Calculated properties

## BaPdO3 [P63/mmc]
DFT-r2SCAN results
average volume per atom: 14.8 Å^3/atom

## ordered CsCaP0.5As0.5 [P4mm]
optPBE-vdW results
average volume per atom: 36.2 Å^3/atom

## MoGeSi [I4mm]
HISS results
average volume per atom: 13.8 Å^3/atom

## Ti6Ga2C [Fm-3m]
MACE-MPA-0 (machine-learned potential) results
average volume per atom: 15.0 Å^3/atom

## ZnSbI [Cmcm]
HSE06+D3(BJ) results
average volume per atom: 32.4 Å^3/atom

## NbAs [I41md], -2.4% biaxial strain in the (100) plane
DFT-PBEsol results
average volume per atom: 16.7 Å^3/atom
experiment: unstrained NbAs (I41md): volume = 17.39 Å³/atom (diffraction)

## Hg3Ga3Te2SeI3 [P31m]
PBEsol+D4 results
average volume per atom: 30.2 Å^3/atom

## CdFe2SiP [I4mm]
DFT-PBEsol results
average volume per atom: 13.3 Å^3/atom

## Sr4SbAs3H4 [Cm]
DFT-PBEsol results
average volume per atom: 22.3 Å^3/atom

## In2AlGaS2Se2 [Pm]
SCAN+rVV10 results
average volume per atom: 25.5 Å^3/atom

## Hf4Si2CN [P-3m1]
r2SCAN-L results
average volume per atom: 15.1 Å^3/atom

## Li2BaSe2 [P-3m1]
r2SCAN+rVV10 results
average volume per atom: 25.3 Å^3/atom

## HfSnS4 [P3m1], ε_[1-100] = +4.5%, uniaxial
r2SCAN+D3(BJ) results
average volume per atom: 23.4 Å^3/atom

## Mg2Pb2SnS5 [R3m]
DFT (LDA) results
average volume per atom: 21.8 Å^3/atom

## Pt2Ge3S2Se3 [R3m], at 0.5 GPa
DFT-r2SCAN results
average volume per atom: 19.5 Å^3/atom

## CaFAt [P4/nmm]
r2SCAN+D3(BJ)-ATM results
average volume per atom: 25.6 Å^3/atom

## KBr2Cl [R-3m]
PET-OMAD-S (machine-learned potential) results
average volume per atom: 44.5 Å^3/atom

## TaAu [P4/nmm], ε_[100] = -2.4%, uniaxial
PET-OMAD-S (machine-learned potential) results
average volume per atom: 17.0 Å^3/atom

## RbLiI2 [Immm]
DFT-r2SCAN results
average volume per atom: 40.1 Å^3/atom

## ZrTa3B4 [Pmm2]
PET-OMat-S (machine-learned potential) results
average volume per atom: 11.9 Å^3/atom

## Ir2CoCuAl4 [C222]
DFT-PBEsol results
average volume per atom: 13.1 Å^3/atom

## NiAs-type titanium monoselenide, biaxially strained by +2% in the (11-20) plane
DFT-r2SCAN results
average volume per atom: 17.5 Å^3/atom
experiment: unstrained TiSe (P63/mmc): volume = 17.06 Å³/atom (diffraction)

## HfScTi2P2 [P4mm]
MACE-MPA-0 (machine-learned potential) results
average volume per atom: 16.2 Å^3/atom

## CaMgScAg3 [I4/mmm]
DFT-PBEsol results
average volume per atom: 20.5 Å^3/atom

## NbPt [Amm2], ε_[001] = +1%, uniaxial
DFT-PBEsol results
average volume per atom: 16.2 Å^3/atom

## CdV2Te4 [C2/m]
MACE-MPA-0 (machine-learned potential) results
average volume per atom: 26.5 Å^3/atom

## GaAlN2 [P4/mmm], +2% biaxial strain in the (100) plane
rMS-RPBEl results
average volume per atom: 9.3 Å^3/atom

## K3Bi3Te2SSe3 [Cm]
DFT-HSE06 results
average volume per atom: 32.2 Å^3/atom

## InGaPAs [P3m1]
WC results
average volume per atom: 24.2 Å^3/atom

## CdSnAsSb [R3m], +1.5% uniaxial strain along [0001]
OFR2 results
average volume per atom: 31.2 Å^3/atom

## Sc2RhPd [Fm-3m]
PET-MAD-S 1.6 (machine-learned potential) results
average volume per atom: 17.2 Å^3/atom

## YAuTe2 [R-3m]
rev-vdW-DF2 results
average volume per atom: 36.6 Å^3/atom